Calculated properties

PBE predicts that WVO4 (space group Pmn21) has a net magnetization of 0.29 μ_B/atom.
vdW-DF-C09 gives Zn<sub>2</sub>Sc<sub>2</sub>S<sub>5</sub> (zinc scandium sulfide) (space group #164) a C<sub>13</sub> of 26.79 GPa, a C<sub>33</sub> of 83.73 GPa, a C<sub>44</sub> of 22.66 GPa and a Poisson's ratio (Voigt–Reuss–Hill average) of 0.256.
HSE06+D3(BJ) predicts that Ga<sub>2</sub>NP (space group #115) has a calculated minimum direct band gap of 0.333 eV.
PBE gives Sr<sub>2</sub>CoMnO<sub>5</sub> (strontium cobalt manganese oxide) (space group #123) (-1.2% axial strain in the [001] direction) an atomic volume of 12.5 Å³ per atom.
LDA predicts that K2CoPdF6 (space group P4/mmm) (on the lattice of K2CoNiF6) (remark: doubtful: a missing or small moment may come from starting with too little spin, or none) has a net magnetization of 0.24 μ_B/atom.
PBE gives K<sub>2</sub>AuMnCl<sub>6</sub> (potassium gold manganese chloride) (space group #164) an electronic DOS in a window of about ±0.2 eV centered on the Fermi energy of 0.466 states/eV per atom, a degree of spin polarisation around E<sub>F</sub> of 73.97 % and a highest spin moment of any atom of 3.905 μ_B.
PBE gives GeSi<sub>2</sub>N<sub>4</sub> (space group #74) ((001) plane strained biaxially by +1.6%) (remark: without LO-TO splitting) a highest Γ-point phonon frequency of 857 cm^-1.
rSCAN gives rhombohedral V<sub>2</sub>O<sub>3</sub> a net magnetization of 0.51 μ_B/atom.
PBEsol gives a nanosheet of TaS<sub>2</sub> (tantalum sulfide) an average distance from each atom to its closest neighbor of 2.462 Å, a geometric thickness (center to center of the outermost atoms) of 3.120 Å, a cell length a of 3.299 Å and an average distance from the Ta site to its 6 nearest neighbors of 2.462 Å.
PBE predicts that MgSiO<sub>3</sub> (space group #12) (+4.5% biaxial strain in (001), no Poisson relaxation) has a calculated E<sub>gap</sub> of 3.86 eV. In the lab, unstrained MgSiO3 (enstatite, Pbca) shows a band gap of 8.8 eV (300 K, normal-incidence specular reflectance).
GLLB-SC predicts that rutile HfO2 (space group P42/mnm) has a calculated E<sub>gap</sub> of 7.01 eV. Experiment gives HfO2 (phase not stated) a band gap of 5.8 eV.
PW91 predicts that ordered Ta<sub>0.5</sub>Nb<sub>0.5</sub>C (space group #166) ((0001) plane strained biaxially by +3%) has an atomic volume of 11.8 Å³ per atom.
PET-MAD-S 1.6 (machine-learned potential) predicts that NaScHf<sub>2</sub>O<sub>6</sub> (sodium scandium hafnium oxide) (space group #25) (pressure: 4.5 GPa) has an atomic volume of 13.2 Å³ per atom.
PBEsol gives Ta<sub>5</sub>NbC<sub>6</sub> (tantalum niobium carbide) (space group #47) (+1.5% biaxial strain in (001), no Poisson relaxation) an average distance from each atom to its closest neighbor of 2.233 Å, a minimum first-shell distance around Ta of 2.227 Å and a d<sub>max</sub> from Ta to its first coordination shell of 2.255 Å.
PBEsol gives KCoF<sub>3</sub> (potassium cobalt fluoride) (space group #123) (pressure: 4.5 GPa) a calculated E<sub>gap</sub> of 0.00 eV.
revPBE+D3 predicts that MgZn2SeTe2 (space group P3m1) has a softest optical mode frequency at q = 0 (negative if unstable) of 31.74 cm^-1.
PBE+D3(BJ) gives NbW<sub>2</sub>TaSe<sub>8</sub> (niobium tungsten tantalum selenide) (space group #156) a formation energy of -0.68 eV per atom.
PBE predicts that LaTaO<sub>4</sub> (lanthanum tantalum oxide) (space group #115) (remark: doubtful) has an electron band mass of 0.87 m_0.
r2SCAN predicts that BaSrTi2O6 (space group Fm-3m) (remark: doubtful: it includes the strain energy of another functional's geometry) has a formation energy of -3.47 eV per atom.
PBE gives Hf<sub>3</sub>Al<sub>3</sub>C<sub>5</sub> (hafnium aluminum carbide) (space group #194) ((0001) plane strained biaxially by +1%) an electronic DOS in a window of about ±0.4 eV centered on the Fermi energy of 0.085 states/eV per atom, a strain energy of 3.638 meV/atom and a mean in-plane stress σ<sub>∥</sub> (positive = tensile) of 4.824 GPa.
SevenNet-0 (machine-learned potential) predicts that galena (PbS) (space group #225) has a longitudinal acoustic velocity (polycrystalline average) of 3.304 km s⁻¹, a S-wave velocity of the polycrystalline material of 1.764 km s⁻¹ and a Debye characteristic temperature from elastic data of 195.2 K. As measured, PbS (Fm-3m) has a longitudinal speed of sound of 3460 m/s (NaCl type), a transverse speed of sound of 1910 m/s, or 1.91 km/s (NaCl type) and a Debye temperature of 227 K (cubic, single crystal).
optB88-vdW gives Ag<sub>2</sub>FBr (space group #38) (pressure: 12 GPa) an electronic DOS in a window of about ±0.2 eV centered on the Fermi energy of 0.039 states/eV per atom.
PBE predicts that Li<sub>2</sub>TaNbO<sub>6</sub> (lithium tantalum niobium oxide) (space group #146) (ordered R3 structure with 75% unlike-atom pairs) has a calculated E<sub>gap</sub> of 3.05 eV.
PBEsol gives BaMnSb2 (space group I4/mmm) an atomic volume of 28.7 Å³ per atom. When BaMnSb2 (I4/mmm) is measured, the volume is 31.22 Å³/atom (diffraction).